formula, space group, system, method, remark, highest zone-center phonon frequency [cm⁻¹], experiment
MgHgGe2As4, "I-4, No. 82", -, vdW-DF2, without LO-TO splitting, 268, -
FeGaPb, F-43m, -, PET-OMat-S (machine-learned potential), not the ground state; without LO-TO splitting, 150, -
Ba4C3F, "Pm-3m, No. 221", -, SevenNet-0 (machine-learned potential), without LO-TO splitting, 219, -
LaInSe2, "R-3m, No. 166", -, r2SCAN meta-GGA, without LO-TO splitting, 154, -
TiV2Ru, "F-43m, No. 216", under 9 GPa pressure, HISS, without LO-TO splitting, 313, -
NiAg5, "Cmmm, No. 65", +1.5% (001) biaxial strain, EAM (force field), without LO-TO splitting, 185, -
LaPdGe2Si, I4mm, -, GGA-PBEsol, without LO-TO splitting, 347, -
CsBrCl2, "R-3m, No. 166", -, HSE06 hybrid DFT, without LO-TO splitting, 279, -
WMoS3Se, P3m1, +1.2% uniaxial strain along [0001], GFN1-xTB (tight binding), doubtful: it relaxed to a cell whose proportions differ from the given one's by over 8%; without LO-TO splitting, 420, -
La3P2Se, "Immm, No. 71", -, MACE-MPA-0 (machine-learned potential), without LO-TO splitting, 239, -
Ba5In, "P4/mmm, No. 123", -1.2% (100) biaxial strain, HSE06 hybrid DFT, without LO-TO splitting, 82, -
YOs, P63/mmc, -, r2SCAN meta-GGA, without LO-TO splitting, 267, -
PdNi2AgSn2, "Cmmm, No. 65", -, PET-OMat-S (machine-learned potential), without LO-TO splitting, 240, -
VW2CN2, "C2, No. 5", -, PET-OMAD-S (machine-learned potential), without LO-TO splitting, 726, -
YNi3Cu2, P6/mmm, +1.5% biaxial strain in the (0001) plane, r2SCAN meta-GGA, without LO-TO splitting, 312, -
NSe2O, "P-1, No. 2", under 0.5 GPa pressure, rVV10, without LO-TO splitting, 762, -
VN, "P-62m, No. 189", -, GFN1-xTB (tight binding), without LO-TO splitting, 550, -
TaB, Cmcm, -0.75% uniaxial strain along [001], optB88-vdW, without LO-TO splitting, 582, -
ScRhNi2, "P4/mmm, No. 123", -, GGA-PBEsol, without LO-TO splitting, 275, -
rutile-type ZrO2, "P42/mnm, No. 136", under 4 GPa pressure, GGA-PBEsol, without LO-TO splitting, 790, "ZrO2 (monoclinic, P21/c) at ambient pressure: highest zone-centre phonon 753 cm⁻¹ (powder, Raman spectroscopy)"
BaYZn2Ge2, "P-3m1, No. 164", -, GGA-PBEsol, without LO-TO splitting, 243, -
CoNiCuSn2, "P3m1, No. 156", in the CoNiCuAl2 lattice, PET-OMat-S (machine-learned potential), without LO-TO splitting, 363, -
Cd3Zn3SeTe5, "P3m1, No. 156", -, HSE06 hybrid DFT, without LO-TO splitting, 218, -
AlSiS, "R-3m, No. 166", -, rVV10, without LO-TO splitting, 505, -